Simulation summary

Compound, Space group, System, Functional, Result, experiment
Hf2Ni2Au, P4/mbm, "-3% biaxial strain in the (100) plane, other dimensions held", HSE06, computed band gap 0.00 eV, -
tetragonal Sr2FeIr4Ge3, "P-4m2, no. 115", -, r2SCAN, net moment 0.37 μB/atom, -
orthorhombic TaCo2, "Cmmm, no. 65", -, SevenNet-0 (machine-learned potential), volume 12.7 Å³/atom, TaCo2 (Fd-3m): volume = 12.59 Å³/atom (diffraction)
orthorhombic ordered Mg0.5Cd0.5S0.75Se0.25, "Cmm2, no. 35", -, PBEsol, hole mass (harmonic mean over directions) 0.444 m_e; shear modulus (Hill average) 16.95 GPa; Young's modulus (Hill average) 46.27 GPa; Poisson's ratio (Hill average) 0.365; longitudinal speed of sound in a polycrystal 4.575 km/s, -
hexagonal Nb4HgAlC2, "P-6m2, no. 187", -, MN15-L, density of states within about 0.2 eV of the Fermi level 0.365 states/eV per atom, -
rhombohedral Al, "R-3m, no. 166", under 5 GPa, PBEsol, volume 15.4 Å³/atom, Al (Fm-3m) at ambient pressure: volume = 16.41 Å³/atom (diffraction)
monoclinic ordered Cd0.6Zn0.4Te0.8Se0.2, "Cm, no. 8", under 3 GPa, r2SCAN, mean electron mass 0.11 m_e, -
orthorhombic Pt3Au, "Cmmm, no. 65", -, LDA, density of states within about 0.2 eV of the Fermi level 1.145 states/eV per atom; mean Fermi velocity 4.010 10⁵ m/s, -